Calculated properties

At the r²SCAN+rVV10 level, TbPo [Fm-3m, no. 225] shows a volume of 31.2 Å³/atom. In experiments on it, the volume is 30.58 Å³/atom (diffraction). At the DFT (r2SCAN) level, Zr5NiSb3 [P6_3/mcm, no. 193] shows a volume of 20.6 Å³/atom.